Computed values

When Hg2 Pb1 S5 Se1 Zn3 [Cm] is calculated with r2SCAN meta-GGA, the lowest zone-center optical phonon frequency (negative if imaginary) is 13.75 cm⁻¹. We ran MS2 on ordered Rb0.5Na0.5SbS2 [C2] and found that its electron effective mass m* is 0.50 m₀. When Co1 Pd5 [Cmmm] is calculated with HSE06 hybrid DFT, the total magnetic moment per atom is 0.69 μB per atom. We ran r2SCAN+D3(BJ) on Ga2 In1 Se2 Te1 [P3m1] (+1.2% biaxial strain parallel to (0001)) and found that its strain along the (0001) plane normal is -0.869 %. We ran HSE06 hybrid DFT on C4 Si1 Ti2 V1 [P3m1] and found that its cell volume per atom is 11.8 Å³/atom. We ran DFT (PBEsol) on Mg4CdTe5 [R3m] and found that its electron effective mass m* is 0.14 m₀. When ordered Sr0.5Ca0.5YAu2Zn2 [C2/m] (+1.2% biaxial strain parallel to (001)) is calculated with HSE06 hybrid DFT, the cell volume per atom is 23.0 Å³/atom. We ran HSE06 hybrid DFT on O2 Zr1 [C2/m] and found that its calculated smallest direct gap is 6.167 eV. In experiments on O2 Zr1 (monoclinic, P21/c), the smallest direct gap is 5.3 eV (electron energy loss spectroscopy). When ordered Mg0.2Cd0.8Te0.4Se0.6 [P1] is calculated with DFT (PBEsol), the hole eff. mass (directional harmonic avg.) is 0.210 m₀. When S5 Sb2 [C2/c] is calculated with r2SCAN meta-GGA (remark: without LO-TO splitting), the highest phonon wavenumber at q = 0 (without LO–TO splitting) is 358 cm⁻¹. When Nb2 Sc1 Si1 [P4/mmm] is calculated with HISS, the DOS near EF (about ±0.2 eV) is 0.589 states/eV per atom. When Ba2 Hf1 Se4 [I4/mmm] is calculated with r2SCAN meta-GGA (remark: without LO-TO splitting), the highest phonon wavenumber at q = 0 (without LO–TO splitting) is 233 cm⁻¹. When Br3 Hg1 Li1 [C2/m] (+0.5% biaxial strain parallel to (001)) is calculated with rVV10 (remark: without LO-TO splitting), the highest phonon wavenumber at q = 0 (without LO–TO splitting) is 270 cm⁻¹. When B2 P1 Sb1 [P-4m2] (+3.38% [110]/[001] shear strain) is calculated with GW (G₀W₀@PBE), the calculated energy gap is 0.96 eV. When ScAgS2 [P-421m] is calculated with PET-OMat-S (machine-learned potential), the Hill shear modulus is 35.11 GPa, the E_Hill is 90.19 GPa, the elastic stiffness c11 is 112.4 GPa, the elastic stiffness c12 is 46.68 GPa, the elastic stiffness c13 is 52.26 GPa and the elastic stiffness c33 is 101.2 GPa. When GaAlBAs3 [C2221] is calculated with r2SCAN meta-GGA, the unit-cell parameter a is 5.426 Å, the lattice parameter b is 16.01 Å, the cell length c is 5.352 Å, the ρ_calc is 4.746 g/cm3 and the mean nearest-neighbour distance is 2.227 Å.